{"formula": "scheelite-type DyVO4", "xc": "DFT (PBEsol)", "atomic volume [Å^3/atom]": 12, "experiment": "DyVO4 (I41/amd): volume 13.42 Å³/atom (diffraction)"}
{"formula": "hexagonal TaCo", "sg": "No. 194", "case": "(10-10) surface, 4.3 Å thin film", "xc": "PET-OMat-S (machine-learned potential)", "specific surface energy [J m-2]": 2.7}
{"formula": "rhombohedral Ge2O3", "sg": "No. 148", "xc": "rev-vdW-DF2", "ΔEf [eV per atom]": -1.6}
{"formula": "BaPt2Sb2", "sg": "C2/m", "case": "neutral Pt vacancy (next to 1 Pt and 4 Sb), 40-atom cell", "xc": "rev-vdW-DF2", "density of states within about 0.4 eV of the Fermi energy [states/eV per atom]": 0.489}